DFT results

LAK predicts that B1 lanthanum nitride ([110]–[001] shear strain: +4.5%) has a strain energy E$_s$ of 9.356 meV atom⁻¹ and a stress in shear of 3.481 GPa.

PBE gives orthorhombic AgNaTe (Pnma, #62) (P = 8 GPa) an orientationally averaged effective hole mass (harmonic average) of 0.246 mₑ.

PET-OMAD-S (machine-learned potential) predicts that delafossite CuTaN2 (R-3m) (-0.8% biaxial strain in the (10-10) plane) has a V/N of 12.0 Å³/atom. In the lab, unstrained CuTaN2 (R-3m) shows a volume of 12.38 Å³/atom (293 K, diffraction).

PET-OMAD-S (machine-learned potential) gives rhombohedral ordered Sc$_{0.8}$In$_{0.2}$N (R-3m, #166) a lowest zone-center optical phonon frequency (negative if imaginary) of 99.58 1/cm.